{"compound": "ZrMnRhGe", "space_group": "F-43m", "method": "HSE06", "Poisson's ratio (Hill average)": 0.275, "longitudinal speed of sound in a polycrystal [km/s]": 6.091, "transverse speed of sound in a polycrystal [km/s]": 3.394, "elastic Debye temperature [K]": 460.6}
{"compound": "cerium mononitride", "space_group": "Fm-3m", "system": "+0.5% biaxial strain parallel to (111)", "method": "MACE-MPA-0 (machine-learned potential)", "energy relative to the unstrained cell [meV/atom]": 0.681, "mean in-plane stress, positive in tension [GPa]": 1.357}
{"compound": "Cu4HfGeO8", "space_group": "C2/m", "method": "r2SCAN", "volume [Å³/atom]": 11}
{"compound": "C14 YOs2", "method": "optB88-vdW", "density of states within about 0.4 eV of the Fermi level [states/eV per atom]": 0.955}
{"compound": "Al3S4", "space_group": "C2/m", "system": "lattice fixed to that of Sc3S4", "method": "vdW-DF2", "calculated band gap [eV]": 0.0}
{"compound": "Na2PtS2", "space_group": "Immm", "system": "under uniaxial strain of -1.6% in the [010] direction", "method": "optPBE-vdW", "remark": "doubtful", "electron effective mass [m_e]": 0.42}
{"compound": "BaCu3O4", "space_group": "Cmmm", "method": "r2SCAN", "volume [Å³/atom]": 15, "experimental value": "volume = 14.80 Å³/atom (diffraction)"}
{"compound": "Cs2NaRhF6", "space_group": "Fm-3m", "method": "LDA", "remark": "doubtful", "hole mass (harmonic mean over directions) [m_e]": 8.073}
{"compound": "C18H4Cl4As4S4", "space_group": "P-1", "system": "under uniaxial strain of -3% in the [001] direction", "method": "r2SCAN+D3(BJ)", "volume [Å³/atom]": 16}
{"compound": "BiSb3S2Se2Te2", "space_group": "Pm", "system": "under uniaxial strain of -1.2% in the [100] direction", "method": "rev-vdW-DF2", "remark": "doubtful: the gap is so narrow that the bands may be crossed or inverted", "calculated smallest direct gap [eV]": 0.224}
{"compound": "rock-salt CdS", "space_group": "Fm-3m", "system": "-3% biaxial strain in the (110) plane", "method": "HSE06", "calculated smallest direct gap [eV]": 2.665, "energy relative to the unstrained cell [meV/atom]": 17.31, "mean in-plane stress, positive in tension [GPa]": -4.463, "experimental value": "unstrained CdS (P63mc): band gap = 2.42 eV"}
{"compound": "BaZrSn2O7", "space_group": "C2", "method": "SevenNet-0 (machine-learned potential)", "volume [Å³/atom]": 17}
{"compound": "LaPtGeN", "space_group": "P4/nmm", "method": "r2SCAN", "density of states within about 0.2 eV of the Fermi level [states/eV per atom]": 0.377}
{"compound": "Ba2Sr4N3H3", "space_group": "C2/m", "system": "+1.5% biaxial strain in (010), no Poisson relaxation", "method": "PBEsol", "electron effective mass [m_e]": 0.56}
{"compound": "ordered SrMgSi0.5Ge0.5", "space_group": "Pmc21", "method": "r2SCAN+D3(BJ)", "formation energy [eV/atom]": -0.6}
{"compound": "Ag3Pd3Sn2", "space_group": "R3m", "system": "sheared by +2.25% between the [0001] and [1-100] axes", "method": "r2SCAN", "mean distance to the nearest neighbour [Å]": 2.775, "shortest distance from Sn to its first shell of neighbours [Å]": 2.756, "longest distance from Sn to its first shell of neighbours [Å]": 3.345}
{"compound": "lead orthostannate", "space_group": "Pnma", "method": "r2SCAN", "electron effective mass [m_e]": 0.57}
{"compound": "sodium hexafluorotantalate", "space_group": "P42/mcm", "method": "PET-MAD-S 1.6 (machine-learned potential)", "formation energy [eV/atom]": -3.5}
{"compound": "La2Co4MgZn", "space_group": "Amm2", "method": "PET-OMat-S (machine-learned potential)", "volume [Å³/atom]": 20}
{"compound": "Sc3Ge4", "space_group": "Cmcm", "method": "MACE-MPA-0 (machine-learned potential)", "shear modulus (Hill average) [GPa]": 55.23, "Young's modulus (Hill average) [GPa]": 135.0, "Poisson's ratio (Hill average)": 0.223, "longitudinal speed of sound in a polycrystal [km/s]": 5.416, "transverse speed of sound in a polycrystal [km/s]": 3.236, "elastic Debye temperature [K]": 398.6}
{"compound": "Ba3SnHf2O9", "space_group": "P4/mmm", "system": "at 1.5 GPa", "method": "PBEsol", "remark": "doubtful: two programs disagree under PBEsol", "hole mass (harmonic mean over directions) [m_e]": 1.208}
{"compound": "ordered Ag2CdSn0.5Ge0.5S4", "space_group": "Pm", "method": "r2SCAN0", "calculated smallest direct gap [eV]": 2.504}
{"compound": "gurimite (barium orthovanadate)", "system": "+2% biaxial strain parallel to (0001)", "method": "GLLB-SC", "calculated smallest direct gap [eV]": 6.000, "experimental value": "unstrained Ba3V2O8 (R-3m): band gap = 3.57 eV (powder, UV-vis diffuse reflectance)"}
{"compound": "PtTa2Te6", "space_group": "P-1", "method": "r2SCAN+rVV10", "remark": "doubtful: it includes the strain energy of another functional's geometry", "formation energy [eV/atom]": -0.4}